Relaxed structures from a DFT study of Nb on Al's site in AlSb (F-43m)

They can include metastable forms and reference structures, such as a clean host or a free molecule. Learned potentials proposed many of the starting structures, and made any amorphous part.

A periodic cell (Al26NbSb27, charge +2), relaxed in r2SCAN+rVV10 with forces of up to 0.15 eV/Å left:
54
Lattice="9.2372 0 -9.2372 0 9.2372 -9.2372 9.2372 9.2372 0" pbc="T T T"
Sb 10.728 10.767 -16.997
Sb 13.84 13.845 -16.915
Sb 16.855 16.883 -16.837
Sb 13.851 10.819 -13.859
Sb 10.798 13.843 -13.872
Sb 13.857 16.912 -13.854
Sb 10.781 7.711 -13.838
Sb 7.705 10.782 -13.832
Sb 16.917 13.845 -13.839
Al 6.178 6.174 -12.296
Al 9.241 9.238 -12.301
Al 12.302 12.311 -12.298
Sb 10.877 16.884 -10.851
Sb 10.778 4.645 -10.776
Sb 7.706 7.712 -10.766
Sb 13.844 7.711 -10.778
Sb 4.649 10.781 -10.77
Sb 10.77 10.778 -10.768
Sb 13.871 13.846 -10.793
Sb 7.71 13.854 -10.768
Sb 16.958 10.808 -10.742
Nb 9.213 18.341 -9.259
Al 6.127 3.116 -9.175
Al 3.135 6.116 -9.182
Al 9.235 6.17 -9.238
Al 6.176 9.24 -9.229
Al 12.301 9.236 -9.241
Al 9.236 12.304 -9.236
Sb 7.699 4.645 -7.694
Sb 4.638 7.71 -7.692
Sb 10.767 7.707 -7.708
Sb 7.708 10.778 -7.696
Sb 13.828 10.779 -7.703
Sb 10.766 13.849 -7.705
Al 3.073 3.092 -6.159
Al 12.299 6.174 -6.175
Al 9.237 9.234 -6.169
Al 6.174 12.312 -6.171
Al 6.106 0.075 -6.105
Al 9.189 3.108 -6.136
Al 0.049 6.117 -6.1
Al 6.148 6.159 -6.139
Al 3.102 9.217 -6.136
Sb 4.612 4.612 -4.622
Sb 7.697 7.711 -4.628
Sb 10.769 10.779 -4.64
Al 3.133 0.075 -3.128
Al 0.054 3.113 -3.104
Al 6.162 3.103 -3.079
Al 9.201 6.122 -3.128
Al 3.094 6.16 -3.089
Al 6.132 9.223 -3.104
Al 3.107 3.111 -0.056
Al 6.111 6.122 -0.042

A periodic cell (Al26NbSb27, atomic moments summing to 1.4 μB), relaxed in r2SCAN+rVV10 with forces of up to 0.13 eV/Å left:
54
Lattice="9.2372 0 -9.2372 0 9.2372 -9.2372 9.2372 9.2372 0" pbc="T T T"
Sb 10.795 10.811 -16.922
Sb 13.842 13.842 -16.931
Sb 16.86 16.862 -16.862
Al 9.244 6.137 -15.361
Al 12.325 9.255 -15.389
Sb 10.782 7.71 -13.856
Sb 13.854 10.794 -13.857
Sb 10.783 13.843 -13.871
Sb 13.855 16.937 -13.856
Sb 7.701 10.787 -13.849
Sb 16.929 13.847 -13.84
Al 6.163 6.165 -12.309
Al 12.319 6.169 -12.317
Al 9.24 9.24 -12.315
Al 15.383 9.253 -12.327
Al 12.315 12.317 -12.314
Sb 10.781 4.633 -10.78
Sb 7.701 7.709 -10.771
Sb 13.857 7.709 -10.78
Sb 4.63 10.785 -10.776
Sb 10.777 10.783 -10.774
Sb 16.91 10.816 -10.799
Sb 13.87 13.845 -10.779
Sb 7.705 13.859 -10.772
Sb 10.853 16.862 -10.848
Al 6.154 3.088 -9.223
Al 3.112 6.135 -9.224
Al 9.237 6.16 -9.237
Al 6.16 9.24 -9.232
Al 12.315 9.238 -9.237
Al 9.238 12.315 -9.232
Nb 9.23 18.39 -9.244
Sb 7.695 4.632 -7.693
Sb 4.621 7.707 -7.689
Sb 10.771 7.706 -7.699
Sb 7.701 10.779 -7.691
Sb 13.845 10.785 -7.697
Sb 10.772 13.863 -7.697
Al 3.077 3.091 -6.157
Al 9.231 3.086 -6.158
Al 6.159 6.167 -6.152
Al 12.312 6.161 -6.164
Al 9.236 9.236 -6.152
Al 6.161 12.317 -6.158
Al 6.139 0.023 -6.138
Sb 4.619 4.629 -4.616
Sb 7.694 7.706 -4.612
Sb 10.774 10.787 -4.624
Al 3.099 0.024 -3.097
Al 0.01 3.09 -3.08
Al 6.163 3.09 -3.077
Al 9.234 6.13 -3.11
Al 3.083 3.087 -0.012
Al 6.127 6.131 -0.009

A periodic cell (Al26NbSb27, charge -2, atomic moments summing to 1.4 μB), relaxed in r2SCAN+rVV10 with forces of up to 0.11 eV/Å left:
54
Lattice="9.2372 0 -9.2372 0 9.2372 -9.2372 9.2372 9.2372 0" pbc="T T T"
Sb 17.034 16.934 -17.048
Sb 13.87 13.887 -16.927
Sb 10.944 10.911 -16.757
Al 15.455 18.379 -15.459
Al 15.379 12.316 -15.387
Al 12.333 15.4 -15.378
Al 9.247 12.339 -15.349
Sb 10.764 7.678 -13.863
Sb 7.684 10.76 -13.884
Sb 13.85 10.761 -13.861
Sb 16.923 13.878 -13.868
Sb 13.854 16.981 -13.856
Sb 10.785 13.889 -13.84
Al 12.306 6.156 -12.304
Al 9.234 9.236 -12.33
Al 6.137 12.27 -12.334
Al 12.324 12.317 -12.333
Al 18.446 12.32 -12.34
Al 9.253 15.386 -12.283
Al 15.376 15.401 -12.335
Al 12.248 18.381 -12.259
Sb 16.842 10.813 -10.877
Sb 10.771 4.601 -10.776
Sb 7.692 7.696 -10.782
Sb 13.87 7.684 -10.771
Sb 4.585 10.76 -10.789
Sb 10.786 10.774 -10.786
Sb 7.675 13.825 -10.8
Sb 13.844 13.877 -10.786
Sb 10.661 16.935 -10.68
Al 15.376 12.317 -9.267
Al 12.273 15.388 -9.264
Nb 9.295 0.255 -9.18
Al 9.239 6.152 -9.235
Al 6.141 9.235 -9.242
Al 12.334 9.236 -9.236
Al 3.118 12.336 -9.223
Al 9.235 12.315 -9.24
Al 6.194 15.386 -9.22
Sb 7.698 4.601 -7.702
Sb 4.607 7.678 -7.712
Sb 10.781 7.702 -7.691
Sb 7.685 10.774 -7.692
Sb 13.886 10.766 -7.69
Sb 10.791 13.829 -7.681
Al 6.165 6.154 -6.17
Al 9.212 15.389 -6.196
Al 3.102 9.206 -6.132
Al 9.236 9.238 -6.142
Al 12.331 12.278 -6.146
Sb 4.615 4.624 -4.619
Sb 7.702 7.681 -4.609
Sb 10.784 10.769 -4.593
Al 6.135 9.228 -3.106

A periodic cell (Al26NbSb27, charge -2, atomic moments summing to 2.1 μB), relaxed in r2SCAN+rVV10:
54
Lattice="9.2372 0 -9.2372 0 9.2372 -9.2372 9.2372 9.2372 0" pbc="T T T"
Al 12.318 12.336 -18.444
Sb 16.954 16.904 -16.953
Sb 13.865 13.869 -16.934
Sb 10.896 10.873 -16.808
Al 12.326 9.238 -15.379
Al 9.265 12.338 -15.388
Al 15.377 12.316 -15.376
Al 12.325 15.381 -15.389
Al 18.447 15.386 -15.407
Al 15.422 18.441 -15.424
Sb 10.775 7.683 -13.872
Sb 7.701 10.78 -13.875
Sb 13.862 10.758 -13.85
Sb 16.924 13.866 -13.851
Sb 13.855 16.956 -13.858
Sb 10.781 13.868 -13.848
Al 12.306 6.153 -12.312
Al 9.243 9.233 -12.331
Al 15.394 9.243 -12.321
Al 6.161 12.294 -12.313
Al 12.336 12.316 -12.335
Al 18.431 12.318 -12.316
Al 9.256 15.388 -12.304
Al 15.386 15.388 -12.322
Al 12.287 18.442 -12.293
Sb 16.868 10.807 -10.85
Sb 10.768 4.607 -10.781
Sb 7.69 7.707 -10.78
Sb 13.869 7.683 -10.78
Sb 4.597 10.782 -10.773
Sb 10.786 10.781 -10.787
Sb 7.69 13.858 -10.784
Sb 13.857 13.868 -10.78
Sb 10.757 16.902 -10.768
Al 15.398 12.316 -9.282
Al 12.295 15.385 -9.259
Nb 9.282 0.12 -9.199
Al 9.234 6.154 -9.238
Al 6.139 9.235 -9.23
Al 12.33 9.232 -9.244
Al 9.236 12.316 -9.238
Al 6.176 15.391 -9.217
Sb 7.691 4.606 -7.704
Sb 4.596 7.686 -7.699
Sb 10.781 7.7 -7.691
Sb 7.686 10.78 -7.689
Sb 13.873 10.78 -7.704
Sb 10.776 13.86 -7.69
Al 6.158 6.154 -6.17
Al 12.311 12.299 -6.165
Al 9.229 9.233 -6.144
Sb 4.617 4.607 -4.619
Sb 7.693 7.682 -4.607
Sb 10.771 10.783 -4.603

A periodic cell (Al26NbSb27, charge -1, atomic moments summing to 1.8 μB), relaxed in r2SCAN+rVV10 with forces of up to 0.12 eV/Å left:
54
Lattice="9.2372 0 -9.2372 0 9.2372 -9.2372 9.2372 9.2372 0" pbc="T T T"
Al 12.327 12.317 -18.457
Al 15.393 15.394 -18.464
Sb 13.852 13.859 -16.94
Sb 16.923 16.913 -16.941
Sb 10.901 10.837 -16.802
Al 9.251 12.318 -15.377
Al 15.384 12.322 -15.392
Al 12.318 15.388 -15.397
Al 18.452 15.397 -15.396
Al 15.402 18.452 -15.404
Sb 10.77 7.686 -13.852
Sb 7.689 10.774 -13.86
Sb 13.846 10.783 -13.865
Sb 10.776 13.861 -13.861
Sb 16.935 13.853 -13.85
Sb 13.855 16.937 -13.855
Al 12.309 6.155 -12.303
Al 9.239 9.24 -12.318
Al 6.155 12.311 -12.314
Al 12.319 12.322 -12.328
Al 18.451 12.304 -12.319
Al 9.25 15.392 -12.323
Al 15.395 15.39 -12.313
Al 12.307 18.453 -12.311
Sb 16.853 10.772 -10.863
Sb 10.772 4.599 -10.776
Sb 7.697 7.703 -10.77
Sb 13.864 7.695 -10.779
Sb 4.608 10.776 -10.78
Sb 10.778 10.788 -10.775
Sb 7.69 13.867 -10.786
Sb 13.857 13.852 -10.772
Sb 10.769 16.913 -10.793
Al 15.397 12.303 -9.262
Al 12.31 15.398 -9.257
Nb 9.274 0.106 -9.204
Al 9.24 6.149 -9.233
Al 6.152 9.242 -9.231
Al 12.326 9.239 -9.241
Al 9.236 12.334 -9.238
Sb 7.699 4.598 -7.701
Sb 4.618 7.685 -7.703
Sb 10.778 7.706 -7.695
Sb 7.699 10.789 -7.695
Sb 13.865 10.779 -7.695
Sb 10.78 13.868 -7.691
Al 3.082 3.079 -6.159
Al 6.17 6.154 -6.168
Al 3.109 9.213 -6.125
Al 9.233 9.239 -6.148
Sb 4.62 4.629 -4.617
Sb 7.695 7.693 -4.612
Sb 10.782 10.781 -4.613
Al 6.122 9.237 -3.118

A periodic cell (Al26NbSb27, charge +1, atomic moments summing to 0.7 μB), relaxed in r2SCAN+rVV10 with forces of up to 0.14 eV/Å left:
54
Lattice="9.2372 0 -9.2372 0 9.2372 -9.2372 9.2372 9.2372 0" pbc="T T T"
Sb 10.743 10.811 -16.983
Sb 13.833 13.835 -16.927
Sb 16.838 16.856 -16.862
Al 12.318 9.24 -15.391
Sb 10.775 7.713 -13.853
Sb 13.854 10.801 -13.856
Sb 10.792 13.839 -13.87
Sb 13.857 16.914 -13.858
Sb 7.706 10.781 -13.839
Sb 16.921 13.845 -13.844
Al 6.173 6.166 -12.299
Al 9.24 9.238 -12.302
Al 15.391 9.242 -12.319
Al 12.311 12.314 -12.305
Sb 10.783 4.643 -10.785
Sb 7.705 7.706 -10.763
Sb 13.851 7.712 -10.779
Sb 4.638 10.783 -10.777
Sb 10.778 10.781 -10.769
Sb 13.874 13.842 -10.784
Sb 7.705 13.855 -10.771
Sb 10.878 16.864 -10.845
Sb 16.953 10.842 -10.746
Nb 9.218 18.344 -9.253
Al 6.142 3.107 -9.191
Al 3.132 6.122 -9.202
Al 9.238 6.16 -9.236
Al 6.166 9.241 -9.232
Al 12.311 9.238 -9.236
Al 9.238 12.311 -9.236
Sb 7.696 4.643 -7.684
Sb 4.628 7.712 -7.689
Sb 10.768 7.708 -7.705
Sb 7.702 10.784 -7.698
Sb 13.838 10.783 -7.696
Sb 10.772 13.852 -7.701
Al 3.08 3.093 -6.151
Al 12.301 6.164 -6.174
Al 9.234 9.238 -6.165
Al 6.163 12.315 -6.166
Al 6.124 0.05 -6.12
Al 9.209 3.094 -6.145
Al 0.024 6.127 -6.119
Al 6.154 6.172 -6.14
Sb 4.62 4.628 -4.614
Sb 7.702 7.713 -4.612
Sb 10.772 10.781 -4.634
Al 3.119 0.051 -3.118
Al 0.036 3.105 -3.098
Al 6.164 3.092 -3.081
Al 9.222 6.126 -3.115
Al 3.087 6.174 -3.089
Al 3.089 3.095 -0.04
Al 6.104 6.114 -0.027

A periodic cell (Al26NbSb27, charge -1, atomic moments summing to 1.9 μB), relaxed in r2SCAN+rVV10:
54
Lattice="9.2372 0 -9.2372 0 9.2372 -9.2372 9.2372 9.2372 0" pbc="T T T"
Al 12.204 12.203 -18.408
Al 15.377 15.374 -18.274
Sb 10.52 10.547 -17.2
Sb 17.01 17.021 -16.976
Sb 13.787 13.771 -16.926
Al 12.203 9.345 -15.516
Al 9.309 12.204 -15.517
Al 9.223 6.197 -15.397
Al 6.192 9.23 -15.401
Al 15.407 12.328 -15.365
Al 12.336 15.388 -15.379
Sb 10.808 7.734 -13.864
Sb 7.72 10.811 -13.853
Sb 13.818 10.765 -13.9
Sb 10.788 13.772 -13.93
Sb 16.966 13.855 -13.827
Sb 13.872 16.945 -13.842
Al 6.177 6.16 -12.302
Al 12.36 6.219 -12.29
Al 3.079 9.233 -12.284
Al 9.252 9.251 -12.317
Al 15.457 9.488 -12.262
Al 12.348 12.326 -12.313
Al 6.191 12.361 -12.293
Al 9.448 15.38 -12.337
Al 9.241 3.064 -12.248
Sb 10.827 4.644 -10.758
Sb 7.717 7.713 -10.761
Sb 4.631 10.814 -10.76
Sb 10.799 10.79 -10.76
Sb 13.885 13.855 -10.754
Sb 13.948 7.747 -10.73
Sb 7.744 13.927 -10.737
Sb 10.739 17.03 -10.699
Sb 17.158 10.714 -10.555
Al 3.081 6.198 -9.257
Al 6.225 3.064 -9.24
Al 9.256 6.159 -9.223
Al 6.165 9.254 -9.226
Al 12.362 9.274 -9.193
Al 9.284 12.349 -9.196
Sb 7.718 4.643 -7.655
Sb 4.617 7.736 -7.674
Sb 10.799 7.712 -7.68
Sb 7.722 10.792 -7.679
Sb 13.893 10.821 -7.662
Sb 10.811 13.904 -7.668
Al 3.111 3.124 -6.131
Al 6.189 6.22 -6.122
Al 9.288 9.275 -6.115
Sb 4.653 4.67 -4.591
Sb 10.818 10.823 -4.583
Sb 7.751 7.747 -4.532
Nb 7.824 7.797 -1.417

A periodic cell (Al26NbSb27, charge -2, atomic moments summing to 2.1 μB), relaxed in r2SCAN+rVV10:
54
Lattice="9.2372 0 -9.2372 0 9.2372 -9.2372 9.2372 9.2372 0" pbc="T T T"
Al 15.381 15.368 -18.446
Sb 13.856 13.852 -16.909
Sb 16.907 16.845 -16.912
Sb 10.894 10.954 -16.779
Al 12.278 9.239 -15.399
Al 12.309 15.375 -15.374
Al 18.435 15.361 -15.372
Al 15.404 18.424 -15.401
Al 15.369 12.301 -15.347
Sb 10.744 7.697 -13.865
Sb 7.679 10.776 -13.861
Sb 13.859 10.727 -13.828
Sb 10.777 13.848 -13.828
Sb 16.922 13.826 -13.8
Sb 13.851 16.934 -13.835
Al 12.293 6.184 -12.308
Al 9.229 9.242 -12.31
Al 15.431 9.274 -12.259
Al 6.133 12.291 -12.303
Al 12.338 12.297 -12.316
Al 18.424 12.28 -12.254
Al 9.237 15.363 -12.308
Al 15.386 15.37 -12.294
Al 12.279 18.423 -12.283
Sb 10.762 4.63 -10.776
Sb 7.681 7.711 -10.763
Sb 13.867 7.694 -10.761
Sb 4.574 10.774 -10.761
Sb 10.774 10.781 -10.76
Sb 7.675 13.843 -10.771
Sb 13.886 13.819 -10.757
Sb 10.769 16.839 -10.786
Sb 16.989 10.708 -10.701
Al 15.434 12.273 -9.255
Al 12.31 15.356 -9.252
Al 12.312 3.124 -9.213
Al 9.224 6.159 -9.223
Al 6.131 9.239 -9.217
Al 12.324 9.233 -9.221
Al 9.228 12.318 -9.216
Nb 0.162 9.21 -9.054
Sb 7.672 4.628 -7.682
Sb 4.575 7.697 -7.701
Sb 10.77 7.698 -7.677
Sb 7.683 10.775 -7.672
Sb 13.866 10.778 -7.675
Sb 10.77 13.86 -7.676
Al 6.134 6.181 -6.155
Al 9.228 3.122 -6.125
Al 9.226 9.231 -6.123
Al 12.3 12.305 -6.144
Sb 4.602 4.626 -4.604
Sb 7.684 7.689 -4.584
Sb 10.766 10.778 -4.579

A periodic cell (Al26NbSb27, charge -2, atomic moments summing to 2.2 μB), relaxed in r2SCAN+rVV10:
54
Lattice="9.2372 0 -9.2372 0 9.2372 -9.2372 9.2372 9.2372 0" pbc="T T T"
Al 12.195 12.21 -18.386
Al 15.406 15.315 -18.287
Sb 10.521 10.538 -17.198
Sb 16.997 17.009 -16.986
Sb 13.772 13.792 -16.916
Al 12.205 9.329 -15.512
Al 9.331 12.211 -15.523
Al 6.206 9.241 -15.411
Al 15.388 12.332 -15.366
Al 12.334 15.401 -15.382
Al 18.45 15.42 -15.424
Sb 10.807 7.708 -13.872
Sb 7.739 10.82 -13.865
Sb 13.821 10.758 -13.898
Sb 10.799 13.795 -13.944
Sb 16.953 13.869 -13.835
Sb 13.869 16.97 -13.847
Al 6.174 6.178 -12.306
Al 12.38 6.21 -12.289
Al 3.068 9.24 -12.272
Al 9.267 9.252 -12.327
Al 15.467 9.499 -12.251
Al 6.223 12.33 -12.257
Al 12.351 12.332 -12.332
Al 9.431 15.321 -12.309
Al 9.222 3.098 -12.239
Sb 10.831 4.657 -10.752
Sb 7.719 7.732 -10.762
Sb 10.824 10.792 -10.779
Sb 13.879 13.87 -10.765
Sb 13.965 7.731 -10.726
Sb 4.616 10.819 -10.74
Sb 7.748 13.931 -10.733
Sb 10.729 17.015 -10.713
Sb 17.171 10.745 -10.541
Al 6.236 3.098 -9.256
Al 12.294 15.424 -9.265
Al 9.262 6.176 -9.219
Al 6.155 9.252 -9.212
Al 12.382 9.277 -9.208
Al 9.25 12.304 -9.232
Sb 7.728 4.657 -7.651
Sb 4.611 7.709 -7.67
Sb 10.802 7.743 -7.677
Sb 7.704 10.793 -7.657
Sb 13.904 10.836 -7.673
Sb 10.787 13.873 -7.695
Al 3.105 3.126 -6.136
Al 6.192 6.208 -6.099
Al 9.272 9.278 -6.096
Sb 4.669 4.637 -4.572
Sb 10.805 10.838 -4.572
Sb 7.754 7.732 -4.515
Nb 7.813 7.813 -1.428

A periodic cell (Al26NbSb27, charge -2, atomic moments summing to 1.2 μB), relaxed in r2SCAN+rVV10:
54
Lattice="9.2372 0 -9.2372 0 9.2372 -9.2372 9.2372 9.2372 0" pbc="T T T"
Al 12.211 12.211 -18.408
Al 15.349 15.42 -18.302
Sb 10.539 10.549 -17.182
Sb 17.024 17.038 -17.017
Sb 13.817 13.764 -16.927
Al 12.234 9.362 -15.485
Al 9.309 12.211 -15.512
Al 9.202 6.215 -15.416
Al 15.413 12.304 -15.351
Al 12.345 15.368 -15.379
Al 15.428 18.45 -15.429
Sb 10.8 7.733 -13.871
Sb 7.704 10.808 -13.863
Sb 10.799 13.76 -13.911
Sb 13.888 10.718 -13.837
Sb 16.968 13.86 -13.833
Sb 13.866 16.953 -13.848
Al 9.433 15.406 -12.363
Al 6.17 6.162 -12.308
Al 12.345 6.227 -12.282
Al 9.249 9.258 -12.322
Al 12.371 12.3 -12.311
Al 6.195 12.372 -12.284
Al 12.287 18.449 -12.281
Al 9.215 3.048 -12.241
Al 15.525 9.42 -12.181
Sb 10.816 4.635 -10.77
Sb 7.716 7.713 -10.762
Sb 4.62 10.807 -10.773
Sb 10.793 10.792 -10.754
Sb 13.88 13.86 -10.751
Sb 13.887 7.754 -10.707
Sb 7.743 13.955 -10.746
Sb 10.692 17.039 -10.687
Sb 17.231 10.714 -10.485
Al 6.232 3.046 -9.265
Al 3.062 6.215 -9.276
Al 9.259 6.154 -9.22
Al 6.161 9.259 -9.226
Al 12.352 9.273 -9.18
Al 9.271 12.368 -9.213
Sb 7.706 4.634 -7.665
Sb 4.611 7.733 -7.678
Sb 10.807 7.705 -7.672
Sb 7.734 10.791 -7.684
Sb 13.887 10.834 -7.664
Sb 10.805 13.913 -7.673
Al 3.111 3.138 -6.128
Al 6.199 6.228 -6.128
Al 9.3 9.268 -6.12
Sb 4.654 4.687 -4.585
Sb 7.781 7.744 -4.577
Sb 10.814 10.833 -4.586
Nb 7.775 7.784 -1.464

A periodic cell (Al26NbSb27, charge +1, atomic moments summing to 0.8 μB), relaxed in r2SCAN+rVV10 with forces of up to 0.12 eV/Å left:
54
Lattice="9.2372 0 -9.2372 0 9.2372 -9.2372 9.2372 9.2372 0" pbc="T T T"
Al 12.229 12.257 -18.431
Al 15.305 15.375 -18.341
Sb 10.574 10.614 -17.143
Sb 17.039 17.025 -17.004
Sb 13.81 13.776 -16.865
Al 12.234 9.341 -15.484
Al 9.287 12.257 -15.49
Al 9.253 6.177 -15.382
Al 15.447 12.324 -15.334
Sb 10.798 7.753 -13.867
Sb 7.728 10.813 -13.858
Sb 13.85 10.764 -13.873
Sb 10.857 13.774 -13.915
Sb 16.975 13.861 -13.801
Sb 13.891 16.953 -13.825
Al 9.384 15.368 -12.411
Al 6.195 6.174 -12.284
Al 12.33 6.195 -12.327
Al 9.248 9.259 -12.314
Al 12.385 12.321 -12.274
Al 9.255 3.044 -12.239
Al 15.481 9.452 -12.233
Sb 10.813 4.654 -10.758
Sb 7.723 7.732 -10.757
Sb 13.908 7.739 -10.755
Sb 10.79 10.8 -10.771
Sb 7.702 13.909 -10.78
Sb 4.624 10.812 -10.75
Sb 13.915 13.859 -10.745
Sb 10.715 17.019 -10.678
Sb 17.213 10.659 -10.5
Al 6.236 3.043 -9.223
Al 3.099 6.174 -9.225
Al 9.248 6.171 -9.229
Al 6.167 9.258 -9.23
Al 12.336 9.283 -9.199
Al 9.271 12.349 -9.207
Sb 7.719 4.653 -7.666
Sb 10.79 7.713 -7.687
Sb 4.614 7.751 -7.68
Sb 7.711 10.798 -7.688
Sb 13.878 10.812 -7.68
Sb 10.797 13.889 -7.68
Al 6.183 0.025 -6.17
Al 3.088 3.1 -6.151
Al 6.152 6.192 -6.147
Al 12.346 6.213 -6.138
Al 9.28 9.281 -6.138
Sb 4.616 4.655 -4.623
Sb 7.728 7.731 -4.567
Sb 10.799 10.812 -4.595
Al 3.073 0.024 -3.056
Al 6.137 3.102 -3.105
Nb 7.886 7.73 -1.36

A periodic cell (Al26NbSb27, atomic moments summing to 1.3 μB), relaxed in r2SCAN+rVV10:
54
Lattice="9.2372 0 -9.2372 0 9.2372 -9.2372 9.2372 9.2372 0" pbc="T T T"
Al 12.233 12.245 -18.42
Al 15.358 15.357 -18.338
Sb 10.556 10.616 -17.166
Sb 17.033 17.03 -16.996
Sb 13.81 13.794 -16.896
Al 12.215 9.34 -15.505
Al 9.301 12.244 -15.491
Al 9.233 6.172 -15.398
Al 6.191 9.249 -15.398
Al 15.423 12.324 -15.358
Al 12.34 15.414 -15.372
Sb 10.793 7.741 -13.877
Sb 7.729 10.814 -13.854
Sb 13.826 10.774 -13.89
Sb 10.81 13.793 -13.91
Sb 16.966 13.851 -13.815
Sb 13.883 16.949 -13.832
Al 6.186 6.164 -12.293
Al 12.338 6.204 -12.321
Al 3.08 9.246 -12.283
Al 9.248 9.25 -12.316
Al 15.457 9.455 -12.261
Al 12.356 12.328 -12.299
Al 9.395 15.368 -12.348
Al 9.257 3.057 -12.248
Sb 10.822 4.651 -10.759
Sb 7.72 7.718 -10.759
Sb 13.923 7.736 -10.75
Sb 4.63 10.815 -10.754
Sb 10.799 10.787 -10.769
Sb 13.898 13.853 -10.753
Sb 7.735 13.902 -10.748
Sb 10.721 17.027 -10.683
Sb 17.191 10.699 -10.519
Al 6.226 3.062 -9.223
Al 3.081 6.175 -9.248
Al 9.254 6.165 -9.224
Al 6.164 9.251 -9.23
Al 12.35 9.273 -9.198
Al 9.284 12.328 -9.198
Sb 7.719 4.652 -7.657
Sb 4.605 7.74 -7.686
Sb 10.798 7.71 -7.682
Sb 7.714 10.787 -7.681
Sb 13.887 10.81 -7.672
Sb 10.805 13.883 -7.676
Al 3.102 3.105 -6.139
Al 6.163 6.207 -6.139
Al 9.284 9.273 -6.127
Sb 4.637 4.658 -4.608
Sb 7.735 7.737 -4.551
Sb 10.811 10.809 -4.589
Al 6.169 3.111 -3.078
Nb 7.864 7.828 -1.358

A periodic cell (Al63NbSb64, atomic moments summing to 1.4 μB), relaxed in r2SCAN+rVV10 with forces of up to 0.11 eV/Å left:
128
Lattice="-12.3163 0 12.3163 0 12.3163 12.3163 -12.3163 12.3163 0" pbc="T T T"
Al -3.085 3.087 0.007
Al -6.145 6.148 0.011
Al -9.211 9.213 0.003
Al -3.103 0.006 3.102
Al -6.164 3.081 3.081
Al -0.006 3.087 3.08
Al -3.082 6.163 3.088
Al -12.318 9.217 3.107
Al -6.159 9.242 3.088
Sb -4.625 4.622 4.623
Sb -7.706 7.701 4.618
Sb -10.776 10.787 4.615
Sb -13.854 13.857 4.62
Al -0.007 6.144 6.144
Al -6.158 0.015 6.157
Al -9.24 3.085 6.159
Al -3.077 3.083 6.155
Al -12.309 6.146 6.17
Al -6.157 6.169 6.159
Al -9.239 9.246 6.153
Al -3.078 9.241 6.168
Al -12.32 12.312 6.16
Al -6.161 12.311 6.158
Al -9.241 15.39 6.158
Sb -7.691 4.623 7.692
Sb -10.774 7.709 7.692
Sb -4.613 7.699 7.706
Sb -13.856 10.768 7.701
Sb -7.702 10.776 7.7
Sb -10.779 13.849 7.7
Sb -16.924 13.859 7.698
Sb -13.855 16.93 7.701
Al -9.213 0.006 9.211
Al -12.311 3.089 9.232
Al -6.153 3.081 9.233
Al -9.232 6.166 9.227
Al -12.319 9.23 9.24
Al -6.154 9.245 9.235
Al -15.394 12.31 9.237
Al -9.242 12.31 9.241
Al -12.316 15.389 9.239
Al -6.159 15.39 9.24
Al -15.388 18.474 9.239
Al -9.236 18.47 9.235
Al -12.315 21.528 9.213
Sb -10.77 4.628 10.767
Sb -13.857 7.689 10.779
Sb -7.697 7.707 10.769
Sb -16.93 10.768 10.777
Sb -10.781 10.769 10.779
Sb -4.619 10.786 10.774
Sb -13.855 13.847 10.777
Sb -20.007 13.857 10.773
Sb -7.704 13.852 10.778
Sb -16.927 16.934 10.773
Sb -10.774 16.928 10.776
Sb -13.85 20.011 10.78
Al -9.233 3.085 12.305
Al -6.17 6.147 12.303
Al -12.317 6.151 12.314
Al -15.393 9.23 12.318
Al -9.241 9.231 12.317
Al -3.105 9.214 12.311
Al -18.472 12.311 12.313
Al -12.317 12.309 12.318
Al -6.163 12.313 12.319
Al -15.394 15.389 12.315
Al -9.239 15.39 12.321
Al -12.315 18.464 12.318
Nb -12.315 24.588 12.315
Sb -16.954 19.991 13.85
Sb -13.863 4.628 13.861
Sb -16.935 7.704 13.867
Sb -10.782 7.69 13.853
Sb -20.011 10.779 13.86
Sb -13.855 10.768 13.857
Sb -7.705 10.772 13.857
Sb -16.93 13.848 13.854
Sb -10.779 13.847 13.858
Sb -23.069 13.881 13.876
Sb -4.625 13.858 13.857
Sb -20.015 16.93 13.85
Sb -13.857 16.927 13.859
Sb -7.705 16.937 13.86
Sb -10.785 20.016 13.854
Sb -13.913 23.04 13.91
Al -9.239 6.152 15.389
Al -12.316 9.23 15.395
Al -6.161 9.232 15.392
Al -21.538 12.326 15.406
Al -15.393 12.309 15.395
Al -9.242 12.309 15.4
Al -18.474 15.39 15.389
Al -12.318 15.386 15.398
Al -15.396 18.471 15.397
Al -9.244 18.478 15.393
Sb -13.861 7.706 16.941
Sb -16.929 10.776 16.942
Sb -10.783 10.769 16.939
Sb -13.856 13.846 16.938
Sb -20.004 13.86 16.943
Sb -7.709 13.86 16.934
Sb -23.093 16.93 16.93
Sb -16.937 16.928 16.934
Sb -10.778 16.933 16.928
Sb -20.015 20.006 16.931
Sb -13.853 19.992 16.955
Sb -16.953 23.088 16.951
Al -12.316 12.311 18.478
Al -15.394 15.392 18.474
Al -18.474 18.47 18.474
Al -21.553 21.546 18.47
Al -15.396 21.547 18.478
Sb -13.857 10.78 20.022
Sb -16.946 13.858 20.002
Sb -10.778 13.859 20.011
Sb -20.013 16.927 20.012
Sb -13.857 16.931 20.015
Sb -23.097 19.991 19.993
Sb -16.934 20.006 20.017
Sb -19.996 23.087 19.995
Al -15.41 12.327 21.539
Al -15.395 18.467 21.557
Al -18.472 21.547 21.555
Sb -23.035 23.04 23.036
Sb -13.881 13.883 23.068
Sb -16.936 16.93 23.096
Sb -19.995 19.99 23.097
